Compound & Space group & Case & Theory & Remark & Result & expt. \\
\hline
chalcopyrite-type zinc tin antimonide & - & under biaxial strain of -1% in the (110) plane & PBEsol & - & strain energy per atom 1.808 meV per atom; mean in-plane stress σ∥ (positive = tensile) -0.956 GPa & - \\
Co2PdSi2 & P4/mbm & -2.4% biaxial strain in the (100) plane & r2SCAN & - & electronic density of states near the Fermi level (within about 0.2 eV) 0.489 states/eV per atom; strain energy per atom 17.78 meV per atom; mean in-plane stress σ∥ (positive = tensile) -10.70 GPa & - \\
Ca2In & Cmc21 & - & r2SCAN+rVV10 & doubtful & electronic density of states near the Fermi level (within about 0.2 eV) 0.422 states/eV per atom & - \\
krypton & Fm-3m & pressurized to 4.5 GPa & optB86b-vdW & doubtful & hole eff. mass (directional harmonic avg.) 1.075 m_e & - \\
C6H7FO3 & P1 & - & PET-OMat-S+D3(BJ) (machine-learned potential) & - & cell volume per atom 8.4 Å^3/atom & volume 8.39 Å³/atom (150 K, diffraction) \\
selenium & Cmme & pressurized to 4.5 GPa & optPBE-vdW & doubtful: the cell's symmetry or starting geometry may have kept it from a lower structure & electronic density of states near the Fermi level (within about 0.4 eV) 0.562 states/eV per atom & - \\
V2Ni & I4/mmm & - & PBEsol & - & cell volume per atom 12.2 Å^3/atom & - \\
K2Ag2TiSe4 & C222 & - & SevenNet-l3i5+D3(BJ) (machine-learned potential) & - & lowest ω_opt(Γ) (< 0 if imaginary) 16.44 1/cm & - \\